Computed values

Ti2MnC2H (P4/nmm), (001) surface by r2SCAN meta-GGA => E<sub>surf</sub> 1.26 J/m2
hexagonal SnCr<sub>6</sub>Ti<sub>6</sub>Ge<sub>5</sub> (P-6, No. 174) by r2SCAN meta-GGA => net magnetic moment μ 0.59 μB/atom
Mn4Fe4C (I4/mmm) by r2SCAN meta-GGA => ρ 7.40 g cm⁻³, E<sub>coh</sub> 4.27 eV/atom, D(E<sub>F</sub>) 0.359 per eV per atom
monoclinic VMn<sub>2</sub>S<sub>4</sub> (C2/m, No. 12) by r²SCAN+rVV10 => formation enthalpy -1.08 eV/atom
TiMn3RuP4 (Pnma) by r²SCAN+rVV10 => volume per atom 14.3 A^3/atom
cubic Mn<sub>2</sub>TaTi (Fm-3m, No. 225) by r2SCAN meta-GGA => volume per atom 13.6 A^3/atom
Bi₂IrSe₅ (P2₁/m) by HSE06+D3 => computed smallest valence-to-conduction band separation at the same k-point 1.21 eV, ρ 8.62 g cm⁻³
MgNi2Bi4 (Cmcm) by r²SCAN+rVV10 => bulk modulus B<sub>0</sub> 42 GPa
trigonal NiGeWO<sub>6</sub> (P3c1, No. 158) by r²SCAN+U (remark: the magnetic order is undecided) => net magnetic moment μ 0.00 μB/atom
trigonal AlPt<sub>3</sub>O<sub>2</sub> (P-3m1, No. 164) by r2SCAN meta-GGA => ρ 14.71 g cm⁻³, energy above the lowest-energy combination of other phases 23 meV per atom, E<sub>coh</sub> 5.83 eV/atom, D(E<sub>F</sub>) 0.58 per eV per atom
orthorhombic FeZnO<sub>2</sub> (Amm2, No. 38) by DFT (HSE06) => HSE06 band gap before the G0W0 quasiparticle correction 0.95 eV
Mn2VS3 (Immm) by r²SCAN+rVV10 => formation enthalpy -1.14 eV/atom
Mg2SiO4 (Pmma) by r2SCAN meta-GGA => volume per atom 9.5 A^3/atom [expt.: Mg2SiO4 (Pnma): volume = 10.34 Å³/atom (296 K, diffraction)]
orthorhombic Sb<sub>2</sub>Te<sub>2</sub>S (Pnma, No. 62) by vdW-DF3-opt2 => net magnetic moment μ 0.00 μB/atom
hexagonal Bi<sub>2</sub>MnZr<sub>6</sub> (P-62m, No. 189) by r2SCAN meta-GGA => largest atom-resolved magnetic moment 3.02 μ_B, magnetization 0.00 T, unsigned degree of spin polarisation at E<sub>F</sub> 0.00 %, ferromagnetic stabilization energy relative to the lowest competing magnetic order -15 meV per magnetic atom
orthorhombic Co<sub>2</sub>C (Pnnm, No. 58) by r2SCAN meta-GGA => bulk modulus B<sub>0</sub> 246 GPa
hexagonal Cr<sub>5</sub>B<sub>4</sub> (P6/mmm, No. 191) by r2SCAN meta-GGA => volume per atom 8.7 A^3/atom
Mn4PtAl2B4O12 (I-42m) by r²SCAN+U => computed smallest valence-to-conduction band separation at the same k-point 2.58 eV, computed energy gap including spin-orbit interaction 2.23 eV
tetragonal Hg<sub>3</sub>Pt (P4/nmm, No. 129) by r2SCAN meta-GGA => bulk modulus B<sub>0</sub> 59 GPa
orthorhombic Pd<sub>5</sub>CoSi<sub>2</sub> (Pmn2<sub>1</sub>, No. 31), (100) facet by r2SCAN meta-GGA => E<sub>surf</sub> 1.63 J/m2
cubic CuFe<sub>3</sub>MgAs<sub>4</sub> (P-43m, No. 215) by r2SCAN meta-GGA => ρ 4.94 g cm⁻³, energy above the lowest-energy combination of other phases 195 meV per atom, E<sub>coh</sub> 3.48 eV/atom
triclinic Mo<sub>5</sub>Fe<sub>3</sub>O<sub>12</sub> (P1, No. 1), start: HSE06 by spin-polarised G0W0@HSE06 (with PBEsol+U's spin-orbit coupling added) => E<sub>g</sub> (HSE06+G0W0+SOC) 1.53 eV, conduction band edge spin splitting (HSE06+G0W0 with SOC) 1.09 eV, energy of the lowest unoccupied d state above the CBM (G0W0 on HSE06, with SOC) 0.00 eV
orthorhombic AuNa<sub>2</sub>As (Cmcm, No. 63) by r²SCAN+rVV10 => shear modulus 19 GPa, elastic modulus (E) 49 GPa
orthorhombic ZnSbCl<sub>7</sub> (Fddd, No. 70) by r²SCAN+rVV10 => ρ 3.24 g cm⁻³, energy above the lowest-energy combination of other phases 1 meV per atom, E<sub>coh</sub> 2.60 eV/atom